DFT results

ScGaN2 (P-4m2) / PBE / average volume per atom: 13 A^3/atom
omega-titanium / PBEsol / average volume per atom: 16 A^3/atom; vs measured: Ti (P63/mmc): volume = 17.64 Å³/atom (diffraction)